Formula & Symmetry & System & Theory & Remark & Result & experiment \\
\hline
Mn$_{3}$FePt$_{4}$ & P4/mmm & - & r2SCAN meta-GGA & not the ground state & net magnetic moment 2.2 μB per atom & - \\
Ga$_{4}$AlBN$_{6}$ & P3m1 & - & DFT (PBEsol) & without LO-TO splitting & highest zone-center phonon frequency 1117 cm⁻¹ & - \\
Cu$_{4}$Zn$_{2}$SnGeSe$_{8}$ & C2 & at 0.5 GPa & HSE06 hybrid DFT & - & shortest distance from Ge to its first shell of neighbours 2.399 Å; longest distance from Ge to its first shell of neighbours 2.400 Å & - \\
AlHfTi$_{2}$N$_{4}$ & P2/m & - & PET-OMat-S (machine-learned potential) & - & lowest optical phonon at the zone centre (negative if imaginary) 150.3 cm⁻¹ & - \\
Mg2SiTe4 & I-42m & - & HSE06 hybrid DFT & - & calculated smallest direct gap 2.785 eV; shear modulus (Hill average) 10.50 GPa; Young's modulus (Hill average) 27.50 GPa; elastic constant C11 37.25 GPa; elastic constant C12 13.91 GPa; elastic constant C13 21.37 GPa & - \\
Pt6Ag2Zn & Fmmm & +3.6% biaxial strain in the (001) plane, other dimensions held & r²SCAN+SOC & - & density of states within about 0.2 eV of the Fermi level 0.873 states/eV per atom & - \\
Co$_{2}$BiAsS$_{2}$ & P2$_{1}$ & at the lattice parameters of Ir$_{2}$BiAsS$_{2}$ & mBJ & - & mean electron effective mass 2.12 electron masses & - \\
BaSrHfS$_{4}$ & Cmmm & ε$_{biax}$ = +1% in the (001) plane, all other strains zero & HSE06 hybrid DFT & - & calculated band gap 1.6 eV & - \\
Hg$_{2}$Cd$_{2}$STe$_{3}$ & Pmmm & - & optB88-vdW & doubtful: it includes the strain energy of another functional's geometry & formation energy -0.2 eV per atom & - \\
rock-salt yttrium(III) nitride & - & ε_[001] = -0.75%, uniaxial & r2SCAN meta-GGA & - & volume 15 Å³ per atom & unstrained YN (Fm-3m): volume 14.65 Å³/atom (diffraction) \\
thiourea (CH4N2S) phase VI & Pnma & at 1.5 GPa & rVV10 & - & calculated band gap 3.0 eV & - \\
InNbP$_{2}$O$_{8}$ & C2/m & at 3 GPa & HSE06 hybrid DFT & - & lattice constant a 8.457 Å; lattice constant b 5.202 Å; lattice constant c 8.024 Å; density 3.748 g/cm³; mean distance to the nearest neighbour 1.663 Å; shortest distance from O to its first shell of neighbours 1.469 Å & - \\
BiSbO$_{2}$Se & Cmmm & biaxially strained by -0.75% in the (001) plane & MS1 & - & energy relative to the unstrained cell 1.331 meV/atom; mean in-plane stress, positive in tension -1.345 GPa & - \\
Ti$_{6}$N$_{6}$TeS$_{2}$ & P$\bar{3}$1m & - & PET-MAD-S 1.6 (machine-learned potential) & - & elastic constant C44 94.83 GPa; Poisson's ratio (Hill average) 0.299; longitudinal speed of sound in a polycrystal 7.482 km/s; transverse speed of sound in a polycrystal 4.003 km/s; elastic Debye temperature 567.7 K & - \\
Ni$_{5}$AgSe & P4/mmm & - & r2SCAN meta-GGA & - & density 8.994 g/cm³; mean distance to the nearest neighbour 2.412 Å; lattice constant a 3.651 Å; lattice constant c 6.653 Å; mean distance from the Ni site to its first shell of neighbours 2.583 Å & - \\
YScCu$_{2}$O$_{4}$ & P$\bar{3}$m1 & biaxially strained by -3.6% in the (0001) plane & TASK & - & calculated band gap 3.2 eV & - \\